First-principles data

Task: estimate the PBE result for SrNi₂P₃ in #14.
Answer: enthalpy of formation -0.68 eV atom⁻¹

Q: What does PBEsol give for Ti₅Al₂C₃ in #166 ((0001) biaxial strain, ε = +1.5%)?
A: The density of electronic states g(E) within roughly 0.2 eV on either side of the Fermi level is 0.311 states/eV per atom, the total energy per atom referenced to zero strain is 6.693 meV per atom and the average in-plane stress (σxx + σyy)/2 (tensile > 0) is 5.541 GPa.

Task: estimate the PBEsol result for a 2D slab of BiSbSe₂Te (under an in-plane biaxial strain of -1%).
Answer: softest optical mode frequency at q = 0 (negative if unstable) 47.54 cm-1

Task: estimate the PBE+D3 result for InGaSSe in P-6m2 (-3% uniaxial strain along [1-100], other dimensions held).
Answer: total energy per atom referenced to zero strain 6.470 meV per atom and uniaxial stress σ (positive in tension) -2.538 GPa

Q: What does revPBE give for SiP₂O₇ in #176 (starting from the P63 structure)?
A: The ΔE (vs. P63/m phase) is 0.00 meV per atom.

Q: What does r²SCAN give for ordered InAs₀.₅Sb₀.₅ in #156 (under an applied pressure of 4.5 GPa)?
A: The volumetric strain is -7.398 %.

Task: estimate the PW91 result for CsRbCd2F6 in Fm-3m (-2% uniaxial strain along [111]).
Answer: volume 18.4 Å^3/atom

Q: What does PBEsol+D3(BJ) give for GaAl₂As₃ in #119?
A: The softest optical mode frequency at q = 0 (negative if unstable) is 74.62 cm-1.

Q: What does PBEsol give for NaAuBr₂ in #166?
A: The average electron effective mass is 0.24 m_e.

Task: estimate the r2SCAN+rVV10 result for CrTeO₆ in #99.
Answer: enthalpy of formation -1.10 eV atom⁻¹

Q: What does PBE give for Sb₂S₂Te in #139 (remark: doubtful)?
A: The density of electronic states g(E) within roughly 0.2 eV on either side of the Fermi level is 0.143 states/eV per atom.

Task: estimate the PBE result for ordered Na₀.₇₅Li₀.₂₅Cl in #215.
Answer: calculated density 1.625 g/cm3, mean nearest-neighbour distance 2.528 angstrom, lattice parameter a 6.059 angstrom and average distance from the Cl site to its 4 nearest neighbors 2.628 angstrom

Task: estimate the rev-vdW-DF2 result for ordered CdS₀.₅Se₀.₅ in #129.
Answer: volume 21.8 Å^3/atom

Task: estimate the GW (G0W0 from PBEsol) result for ordered W₀.₅Mo₀.₅Se₂ in #51.
Answer: calculated smallest valence-to-conduction band gap at the same k-point 1.309 eV
When W0.5Mo0.5Se2 (alloy, P63/mmc) is measured, the smallest direct gap is 1.6 eV (80 K, reflectance).

Task: estimate the HSE06 result for Pb₃Hg₂ZnTe₆ in #156.
Answer: calculated energy band gap 0.83 eV

Task: estimate the PBE result for alpha-AgSbS2 in C2/c (+1.5% uniaxial strain along [001], other dimensions held).
Answer: calculated energy band gap 1.35 eV
In experiments on unstrained AgSbS2 (miargyrite, C2/c), the band gap is 1.7 eV.

Q: What does PBEsol give for triclinic NiV₂O₆ (uniaxially strained by +2% along [001])?
A: The net magnetic moment μ is 0.22 μ_B/atom.

Q: What does HSE03 give for Rb3InO2 in R-3c?
A: The calculated energy band gap is 0.42 eV.

Q: What does PET-OMat-S (machine-learned potential) give for ordered ZnSe₀.₅Te₀.₅ in #156?
A: The bulk modulus is 47 GPa.

Task: estimate the PBE result for CsHg₄As₃ in #123 (remark: doubtful).
Answer: length of lattice vector c 9.994 angstrom

Task: estimate the r²SCAN result for Li₂InCd in #225.
Answer: volume 18.3 Å^3/atom

Q: What does LDA give for PbBrI in #156 ((0001) biaxial strain, ε = +0.8%)?
A: The total energy per atom referenced to zero strain is 0.418 meV per atom and the average in-plane stress (σxx + σyy)/2 (tensile > 0) is 0.237 GPa.

Task: estimate the LDA result for GaSb in #123.
Answer: density of electronic states g(E) within roughly 0.2 eV on either side of the Fermi level 0.537 states/eV per atom and ⟨vF⟩ 9.730 10⁵ m/s

Q: What does optB88-vdW give for CdSbTe₃ in #12?
A: The volume is 35.4 Å^3/atom.

Task: estimate the r2SCAN+rVV10 result for ordered CoGe₀.₅Si₀.₅ in #4.
Answer: calculated energy band gap 0.00 eV

Task: estimate the PBE result for cubic PbTiO₃ in #221.
Answer: calculated energy band gap 1.61 eV

Q: What does PBE give for TiNiGa in #189?
A: The volume is 14.0 Å^3/atom.
As measured, it has a volume of 14.08 Å³/atom (diffraction).

Q: What does r²SCAN give for GaB2As2Sb in P3m1?
A: The softest optical mode frequency at q = 0 (negative if unstable) is 70.96 cm-1.

Q: What does PET-MAD-S 1.6 (machine-learned potential) give for NaAgIBr in #160?
A: The volume is 28.1 Å^3/atom.

Q: What does PBEsol give for In₂GeSiO₇ in #8 ((001) biaxial strain, ε = +3.6%) (remark: doubtful)?
A: The hole eff. mass (directional harmonic avg.) is 7.468 m_e.

Task: estimate the PBEsol+D3 result for γ-CuI in #216 ((111) biaxial strain, ε = -1.5%).
Answer: average electron effective mass 0.17 m_e
Experiment gives unstrained CuI (F-43m) an electron mass of 0.3 m_e (from emission band temperature shift, exciton-electron collision emission).

Q: What does RPBE give for β-tridymite SiO₂ in #194 (uniaxially strained by -0.8% along [0001])?
A: The total energy per atom referenced to zero strain is 0.702 meV per atom and the uniaxial stress σ (positive in tension) is -1.558 GPa.